DFT results

[DFT-PBE] orthorhombic In2Ga3P4As (space group Imm2), (010) in-plane biaxial strain of +0.8%: average electron effective mass = 0.05 mₑ
[DFT-PBE] CdMn3Se4 (space group P-3m1), at 1.5 GPa: net magnetization = 0.62 Bohr magnetons per atom
[DFT-PBE] tetragonal Dy7Mn4HgGe12 (space group P4/m): atomic volume = 19.6 Å³ per atom
[DFT-PBEsol] rhombohedral InGa2AlSe6 (space group R3), (0001) biaxial strain, ε_∥ = +2.4%, ε_⊥ = 0 (remark: doubtful): electronic DOS in a window of about ±0.2 eV centered on the Fermi energy = 0.019 states/eV per atom
[DFT-PBEsol] NaCl-type silver fluoride: D_calc = 7.252 g/cm^3, average nearest-neighbor distance = 2.440 angstrom, unit-cell edge length a = 4.880 angstrom, average distance from the Ag site to its 6 nearest neighbors = 2.440 angstrom; vs experimental value: density = 7.076 g/cm³ (293 K), a = 4.92 Å (cF8)
[TPSS] orthorhombic Ni3Cu3Sn2 (space group Pmm2) (remark: doubtful: it includes the strain energy of another functional's geometry): E_f = -0.11 eV per atom
[LDA+U] orthorhombic ZrSiO4 (zirconium silicate) (space group Cmmm) (remark: without LO-TO splitting): highest-frequency Γ mode without LO–TO splitting = 853 1/cm; vs experimental value: ZrSiO4 (zircon, tetragonal, I41/amd): highest zone-centre phonon = 1008 cm⁻¹ (Raman spectroscopy)
[DFT-HSE06] tetragonal Ba2InSbO6 (space group P4/mmm) (remark: doubtful: the step to a band edge, which was taken from another method's bands, may not hold here): computed smallest direct gap = 2.477 eV
[DFT-r2SCAN] orthorhombic Mg4HfTiSe8 (space group P222_1): atomic volume = 24.1 Å³ per atom
[PBE+D3(BJ)] monoclinic Hf2Zr2Se5Te3 (space group Pm), (100) in-plane biaxial strain of +1.2%: atomic volume = 26.5 Å³ per atom
[PET-OMAD-S (machine-learned potential)] tetragonal MoB (molybdenum monoboride) (space group I4_1/amd), (100) biaxial strain, ε_∥ = +3%, ε_⊥ = 0: strain-induced change in total energy = 34.94 meV per atom, avg. in-plane stress (+ = tension) = 17.08 GPa
[r2SCAN+D4] monoclinic Ga3AlP2As2 (space group Cm): wavenumber of the lowest-lying optical phonon at the Brillouin zone centre (negative if imaginary) = 69.94 1/cm, mean clamped-ion dielectric constant = 9.580, directionally averaged long-wavelength refractive index = 3.095
[DFT-PBEsol] rhombohedral Mn2NiAuSb2 (space group R3m): net magnetization = 1.48 Bohr magnetons per atom
[MACE-MPA-0 (machine-learned potential)] tetragonal Fe2PtNi9 (space group P4/mmm): B_0 = 212 GPa
[DFT (LDA)] zinc-blende Si0.5Ge0.5 (space group F-43m), 4 GPa: B_0 = 102 GPa
[PBE+D3(BJ)] hexagonal WIrO4 (space group P-6m2): E_f = -0.77 eV per atom